Task: estimate the PBE+D3(BJ) result for S2Ti (P-3m1).
Answer: mean atomic volume 17.9 Å^3/atom
In the lab, it shows a volume of 18.96 Å³/atom (diffraction).

Task: estimate the DFT-PBE result for the (11-20) surface of hcp Y (P63/mmc) (5.4 Å film).
Answer: density of electronic states g(E) within roughly 0.2 eV on either side of the Fermi level 2.040 states/eV per atom

Task: estimate the DFT-PBE result for Cl6Cs2Ta (Fm-3m).
Answer: mean atomic volume 33.3 Å^3/atom
As measured, it has a volume of 30.10 Å³/atom (200 K, diffraction).

Q: What does MACE-MPA-0+D3(BJ) (machine-learned potential) give for a (001) slab of stishovite (O2Si) (P42/mnm) (6.7 Å thick)?
A: The surface energy is 3.11 J/m2.
In experiments on O2Si (phase not stated), the mean surface energy is 0.287 J/m².